{"formula": "AsSe₂", "sg": "C2, #5", "xc": "G0W0 from r²SCAN", "calculated G0W0 band gap [eV]": 1.15}
{"formula": "In2Ge2O7", "sg": "Fd-3m", "xc": "G0W0 from r²SCAN", "calculated G0W0 band gap [eV]": 3.50, "experiment": "In2Ge2O7 (C2/m): band gap 4.43 eV"}
{"formula": "Al₇BN₈", "sg": "Cm, #8", "xc": "G0W0 from r²SCAN", "calculated G0W0 band gap [eV]": 5.84}
{"formula": "thallium(I) chloride", "sg": "Cmcm, #63", "xc": "G0W0 from r²SCAN", "calculated G0W0 band gap [eV]": 4.08, "experiment": "TlCl (Pm-3m): band gap 3.22 eV (indirect)"}
{"formula": "β-arsenic tritelluride", "case": "against: water", "xc": "G0W0 from r²SCAN", "calculated G0W0 band gap [eV]": 0.41, "experiment": "As2Te3 (monoclinic, C2/m): band gap 1.0 eV (0 K)"}
{"formula": "Zn₄MgTe₅", "sg": "P3m1, #156", "xc": "G0W0 from r²SCAN", "calculated G0W0 band gap [eV]": 2.64}
{"formula": "BiSrO₂Cl", "sg": "Cmcm, #63", "xc": "G0W0 from r²SCAN", "calculated G0W0 band gap [eV]": 5.30, "experiment": "band gap 3.5 eV (powder)"}
{"formula": "Tl5Hg2I4Br5", "sg": "I4/mcm", "xc": "G0W0 from r²SCAN", "calculated G0W0 band gap [eV]": 3.51}
{"formula": "rock salt barium telluride", "sg": "Fm3̄m, #225", "xc": "G0W0 from r²SCAN", "calculated G0W0 band gap [eV]": 3.03}
{"formula": "double perovskite TaScBa₂O₆", "sg": "Fm3̄m, #225", "case": "atoms: as cut", "xc": "G0W0 from r²SCAN", "calculated G0W0 band gap [eV]": 5.21, "experiment": "band gap 4.66 eV (powder, diffuse reflectance)"}
{"formula": "calcium bismuth tantalate", "sg": "Cmc2₁, #36", "xc": "G0W0 from r²SCAN", "calculated G0W0 band gap [eV]": 4.68}
{"formula": "AlGeSe", "sg": "R3̄m, #166", "xc": "G0W0 from r²SCAN", "calculated G0W0 band gap [eV]": 1.69}
{"formula": "Ga2SiTe", "sg": "I-42d", "xc": "G0W0 from r²SCAN", "calculated G0W0 band gap [eV]": 1.55}
{"formula": "Al₃Sr₃N₅", "sg": "P1̄, #2", "xc": "G0W0 from r²SCAN", "calculated G0W0 band gap [eV]": 3.79}
{"formula": "AgZn2GaS4", "sg": "I-42m", "xc": "G0W0 from r²SCAN", "calculated G0W0 band gap [eV]": 2.97}
{"formula": "Al₂Mg₂Po₅", "sg": "P3̄m1, #164", "xc": "G0W0 from r²SCAN", "calculated G0W0 band gap [eV]": 0.45}
{"formula": "AlCdSbSe", "sg": "R3m, #160", "xc": "G0W0 from r²SCAN", "calculated G0W0 band gap [eV]": 1.49}
{"formula": "ScBaNaSi₂O₇", "sg": "P2₁/m, #11", "xc": "G0W0 from r²SCAN", "calculated G0W0 band gap [eV]": 7.53}
{"formula": "Bi₄Te₃S₃", "sg": "Cm, #8", "xc": "G0W0 from r²SCAN", "calculated G0W0 band gap [eV]": 0.71, "experiment": "Bi2Te1.5S1.5 (alloy, R-3m): band gap 0.2 eV (ARPES at 10-80 K)"}
{"formula": "InGaAl2O6", "sg": "Cm", "xc": "G0W0 from r²SCAN", "calculated G0W0 band gap [eV]": 5.56}
{"formula": "hexagonal perovskite Nb₄Ba₅O₁₅", "case": "atoms: as cut", "xc": "G0W0 from r²SCAN", "calculated G0W0 band gap [eV]": 4.51, "experiment": "band gap 3.91 eV (powder, diffuse reflectance onset)"}
{"formula": "SnZrTe₄", "sg": "Cmc2₁, #36", "xc": "G0W0 from r²SCAN", "calculated G0W0 band gap [eV]": 0.67}
{"formula": "Ca3WO6", "sg": "P21/c", "xc": "G0W0 from r²SCAN", "calculated G0W0 band gap [eV]": 5.29, "experiment": "band gap 3.6 eV (powder, diffuse reflectance)"}
{"formula": "Ga₂InTe₃", "sg": "C2/m, #12", "xc": "G0W0 from r²SCAN", "calculated G0W0 band gap [eV]": 1.82}
{"formula": "LiGeON", "sg": "Pca21", "xc": "G0W0 from r²SCAN", "calculated G0W0 band gap [eV]": 5.89}
{"formula": "AlInN₂", "sg": "Pna2₁, #33", "xc": "G0W0 from r²SCAN", "calculated G0W0 band gap [eV]": 3.11, "experiment": "Al0.5In0.5N (alloy, wurtzite, P63mc): optical gap 2.56 eV (film, sputtered on sapphire, degenerate n-type 10^20-10^21 cm-3, Burstein-Moss shifted)"}
{"formula": "orthorhombic cadmium orthostannate", "xc": "G0W0 from r²SCAN", "calculated G0W0 band gap [eV]": 2.21}
{"formula": "pyrite-type magnesium ditelluride", "sg": "Pa3̄, #205", "xc": "G0W0 from r²SCAN", "calculated G0W0 band gap [eV]": 2.14}
{"formula": "Zn₈Se₇S", "sg": "F4̄3m, #216", "xc": "G0W0 from r²SCAN", "calculated G0W0 band gap [eV]": 2.80}
{"formula": "luzonite-type Ga₃InP₄", "xc": "G0W0 from r²SCAN", "calculated G0W0 band gap [eV]": 2.24}
{"formula": "Ca₂Si₅N₈", "sg": "Cc, #9", "xc": "G0W0 from r²SCAN", "calculated G0W0 band gap [eV]": 5.40, "experiment": "optical gap 4.44 eV (monoclinic)"}
{"formula": "GaZn₃AgSe₅", "sg": "P1, #1", "xc": "G0W0 from r²SCAN", "calculated G0W0 band gap [eV]": 2.23}